trigonal Li$_{4}$PtAg$_{4}$Sn$_{3}$ (P3m1, trigonal)
functional: r2SCAN
computed energy band gap: 0.00 eV

monoclinic SbO$_{2}$(OH)·H$_{2}$O (Pc, monoclinic)
functional: HSE06
computed energy band gap: 4.28 eV

tetragonal Sc$_{4}$TaGe$_{3}$ (I4/mcm, tetragonal)
functional: PBEsol
computed energy band gap: 0.00 eV

orthorhombic WOsB$_{4}$ (Pmmn, orthorhombic)
functional: r2SCAN
computed energy band gap: 0.00 eV

trigonal Sr$_{2}$Ca$_{3}$SF$_{8}$ (P-3m1, trigonal)
functional: HSE06
computed energy band gap: 4.81 eV

cubic Rb$_{2}$TlSbO$_{3}$ (P2$_{1}$3, cubic)
functional: G0W0 with spin-orbit coupling
computed energy band gap: 3.26 eV

Cu2MgSiTe4 (Pmn21)
functional: HSE06 with spin-orbit coupling
computed energy band gap: 1.35 eV

triclinic LiCa$_{9}$PbCuNi$_{4}$Si$_{8}$O$_{32}$ (P1, triclinic)
functional: HSE06
computed energy band gap: 1.25 eV

In3BiSe (P21/m)
functional: r2SCAN+rVV10
computed energy band gap: 0.00 eV

calcium oxyapatite (Ca$_{10}$O(PO$_{4}$)$_{6}$)
functional: HSE06
computed energy band gap: 4.42 eV

orthorhombic silver metagermanate (Pbcm, orthorhombic)
functional: HSE06
computed energy band gap: 1.63 eV
observed: Ag2GeO3 (phase not stated): band gap = 1.8 eV

monoclinic Li$_{17}$In$_{21}$O$_{40}$ (Cm, monoclinic)
functional: HSE06
computed energy band gap: 3.15 eV

tetragonal LiBaAl$_{3}$N$_{4}$ (P4$_{2}$/m, tetragonal)
functional: HSE06
computed energy band gap: 3.47 eV

monoclinic Zn2InGaAl2Sn2N8 (#7)
functional: r2SCAN+rVV10
computed energy band gap: 1.50 eV

tetragonal Hg$_{6}$GeS$_{8}$ (P-42m, tetragonal)
functional: evGW0
computed energy band gap: 1.22 eV

GeSi5 (Pbam)
functional: an optimally tuned hybrid with spin-orbit coupling
computed energy band gap: 1.47 eV

orthorhombic La$_{4}$Nb$_{6}$O$_{19}$ (I222, orthorhombic)
functional: HSE06
computed energy band gap: 1.13 eV

trigonal MnPd$_{12}$Au$_{8}$In$_{3}$ (P3m1, trigonal)
functional: r2SCAN
computed energy band gap: 0.00 eV

fluorite-type purple gold
functional: revTPSS
computed energy band gap: 0.00 eV
observed: band gap = 0 eV (a metal, no gap)

K2NaCuGeSi3 (Pmn21)
functional: HSE06
computed energy band gap: 0.94 eV

rhombohedral Al$_{17}$P$_{18}$H$_{3}$ (R3m, rhombohedral)
functional: HSE06
computed energy band gap: 2.66 eV

hexagonal NiTiTe$_{3}$ (P6$_{3}$mc, hexagonal)
functional: HSE06
computed energy band gap: 0.00 eV

famatinite-type InGa$_{3}$N$_{4}$
functional: HSE06
computed energy band gap: 2.14 eV
observed: In0.25Ga0.75N (alloy, wurtzite, P63mc): band gap = 2.71 eV (film, spectroscopic ellipsometry)

monoclinic K$_{7}$Tl$_{3}$Hg$_{9}$MoS$_{20}$ (C2, monoclinic)
functional: r2SCAN+rVV10
computed energy band gap: 1.20 eV